Calculations on orthorhombic Au₂CdGeSe₄ (Amm2) with MACE-MPA-0 (machine-learned potential) yield a heat of formation of -0.2 eV/atom.

Calculations on beta-tin monosulfide ((010)-plane biaxial strain: +1%) with optB88-vdW yield a directionally averaged hole effective mass (harmonic mean) of 0.150 m0, an E_strained − E_unstrained of 1.881 meV/atom and a direction-averaged in-plane stress σip (positive for tension) of 1.154 GPa. Measurements on unstrained SnS (orthorhombic, Pnma) find a hole mass of 0.95 m_e (density-of-states).

With AM05, we obtain for trigonal HKNaP (P3m1) a C13 of 3.49 GPa, a C33 of 26.35 GPa, a C44 of 4.26 GPa, a Voigt-Reuss-Hill Poisson ratio ν_VRH of 0.283, an isotropic aggregate VP of 4.097 km s⁻¹ and a vt (polycrystal) of 2.255 km s⁻¹.

With PET-OMat-S (machine-learned potential), we obtain for cubic LiNbRuSi (F4̄3m) a heat of formation of -0.5 eV/atom.

With optPBE-vdW, we obtain for cubic CuHfInIr (F4̄3m) a lowest optical phonon frequency at Γ (imaginary shown as negative) of 91.25 1/cm.

With PBEsol, we obtain for Ba3ScPt4 (P4/mmm) (remark: without LO-TO splitting) a highest phonon wavenumber at q = 0 (without LO–TO splitting) of 212 1/cm.

With PBEsol, we obtain for Co2Ru4Ni6Cu3 (C2/m) a shortest Co–neighbor distance in the first coordination shell of 2.491 angstrom and a maximum first-shell bond length around cobalt of 2.576 angstrom.

Calculations on rhombohedral HgO₂Zn (R3̄m) with HSE06 yield a calculated lowest direct band-gap energy E_dir of 2.477 eV.

With HSE06, we obtain for trigonal LiNaS₂Zn (P3m1) ((0001)-plane biaxial strain: -0.75%) a calculated band gap of 3.1 eV. In the lab, unstrained LiNaS2Zn (alloy, P-3m1) shows a band gap of 3.41 eV (UV-Vis transmission).

Calculations on LiSeAsS (Cm) (-1% biaxial strain in the (100) plane) with PET-OMat-S (machine-learned potential) yield a cell volume per atom of 21 Å³/atom.

With MGGAC, we obtain for YUO4 (P4/mmm) (+0.8% biaxial strain in the (001) plane) a magnetic moment per atom of 0.2 μB per atom.

Calculations on SmNdMn2Ni8 (Pmmm) with PBE yield a cell volume per atom of 14 Å³/atom.

With mBJ, we obtain for orthorhombic CaO₈SrY₄ (Amm2) ((001)-plane biaxial strain: +2.4%) a calculated lowest direct band-gap energy E_dir of 4.639 eV.

Calculations on rhombohedral CaF₆Ni (R3̄) with PBEsol yield a G_VRH of 17.71 GPa, a Young's modulus (Voigt–Reuss–Hill average) of 43.10 GPa, a C11 of 44.46 GPa, a C12 of 2.53 GPa and a C13 of 21.87 GPa.

With PBEsol, we obtain for SiO2 (Cc) (remark: doubtful) a directionally averaged hole effective mass (harmonic mean) of 2.510 m0.

Calculations on rhombohedral BiInS₃ (R3m) (keeping the BiInSe₃ lattice) with r2SCAN+D4 yield an effective mass of electrons of 0.29 m0.